With DFT-r2SCAN, we obtain for Cd3HgS4 [Amm2] (+0.75% biaxial strain in the (010) plane) a strong-absorption onset (α = 10 μm⁻¹) of 2.562 eV, a reflectance (589 nm) of 19.92 %, an index of refraction n for 589 nm light of 2.577, an extinction coefficient at 589 nm of 0.280, an index of refraction n for 193 nm light of 2.150 and an extinction coefficient at 193 nm of 1.164.
With DFT-r2SCAN, we obtain for orthorhombic CaZrO3 [Pnma] (+1.6% uniaxial deformation along [010]) a strong-absorption onset (α = 10 μm⁻¹) of 4.912 eV, a reflectance (589 nm) of 12.78 %, an index of refraction n for 589 nm light of 2.113, an extinction coefficient at 589 nm of 0.000, an index of refraction n for 193 nm light of 2.522 and an extinction coefficient at 193 nm of 1.310. As measured, unstrained CaZrO3 (orthorhombic perovskite, Pnma) has a refractive index of 2.06 (at 589 nm, greatest principal value).
With OFR2, we obtain for tetragonal beryllium silver fluoride (BeAg2F4) [I-42m] a strong-absorption onset (α = 10 μm⁻¹) of 4.451 eV, a reflectance (589 nm) of 7.704 %, an index of refraction n for 589 nm light of 1.768, an extinction coefficient at 589 nm of 0.009, an index of refraction n for 193 nm light of 1.691 and an extinction coefficient at 193 nm of 0.633.
With r²SCAN+D3(BJ), we obtain for SO2 [Aea2] (-0.8% uniaxial strain along [100]) a strong-absorption onset (α = 10 μm⁻¹) of 3.821 eV, a reflectance (589 nm) of 7.944 %, an index of refraction n for 589 nm light of 1.785, an extinction coefficient at 589 nm of 0.000, an index of refraction n for 193 nm light of 1.202 and an extinction coefficient at 193 nm of 0.058. Experimentally, SO2 (Aea2) has a refractive index of 1.48 (film, at 670 nm, 85 K, two-angle laser interferometry).
With HSE06+D3, we obtain for monoclinic Bi3SbSe2Te4 [Pm] a strong-absorption onset (α = 10 μm⁻¹) of 1.569 eV, a reflectance (589 nm) of 54.21 %, an index of refraction n for 589 nm light of 5.913, an index of refraction n for 193 nm light of 0.863 and an extinction coefficient at 193 nm of 1.411.
With SG4, we obtain for orthorhombic indium tungsten nitride (InWN3) [Pmc21] (constrained to the YWN3 lattice) a strong-absorption onset (α = 10 μm⁻¹) of 1.803 eV, a reflectance (589 nm) of 43.48 %, an index of refraction n for 589 nm light of 4.338, an extinction coefficient at 589 nm of 1.484, an index of refraction n for 193 nm light of 2.263 and an extinction coefficient at 193 nm of 1.956.
With DFT-HSE06, we obtain for chalcopyrite-type CuPN2 (-0.8% uniaxial deformation along [001]) a strong-absorption onset (α = 10 μm⁻¹) of 4.833 eV, a reflectance (589 nm) of 14.68 %, an index of refraction n for 589 nm light of 2.242, an extinction coefficient at 589 nm of 0.000, an index of refraction n for 193 nm light of 2.581 and an extinction coefficient at 193 nm of 0.759.
Calculations on BaLi4Sb2 [R-3m] (+2.25% shear strain between [0001] and [11-20]) with DFT-r2SCAN yield a strong-absorption onset (α = 10 μm⁻¹) of 1.891 eV, a reflectance (589 nm) of 36.90 %, an index of refraction n for 589 nm light of 3.776, an extinction coefficient at 589 nm of 1.061, an index of refraction n for 193 nm light of 0.958 and an extinction coefficient at 193 nm of 1.891.
Calculations on GaBr2 [C2/m] (at 1.5 GPa) with DFT-HSE06 yield a strong-absorption onset (α = 10 μm⁻¹) of 3.879 eV, a reflectance (589 nm) of 13.34 %, an index of refraction n for 589 nm light of 2.151, an extinction coefficient at 589 nm of 0.000, an index of refraction n for 193 nm light of 2.211 and an extinction coefficient at 193 nm of 1.124.
Calculations on CI4 [I-42m] with DD-r²SCANH+SOC yield a strong-absorption onset (α = 10 μm⁻¹) of 3.708 eV, a reflectance (589 nm) of 13.19 %, an index of refraction n for 589 nm light of 2.141, an extinction coefficient at 589 nm of 0.000, an index of refraction n for 193 nm light of 2.429 and an extinction coefficient at 193 nm of 0.947.
With DFT-HSE06, we obtain for Cs3ScF6 [Fm-3m] (on the lattice of Rb3ScF6) a strong-absorption onset (α = 10 μm⁻¹) of 9.717 eV, a reflectance (589 nm) of 4.123 %, an index of refraction n for 589 nm light of 1.510, an extinction coefficient at 589 nm of 0.000, an index of refraction n for 193 nm light of 1.609 and an extinction coefficient at 193 nm of 0.000.
Calculations on rhombohedral RbICl6 [R-3m] with HLE16 yield a strong-absorption onset (α = 10 μm⁻¹) of 2.279 eV, a reflectance (589 nm) of 25.50 %, an index of refraction n for 589 nm light of 3.039, an extinction coefficient at 589 nm of 0.052, an index of refraction n for 193 nm light of 0.908 and an extinction coefficient at 193 nm of 0.000.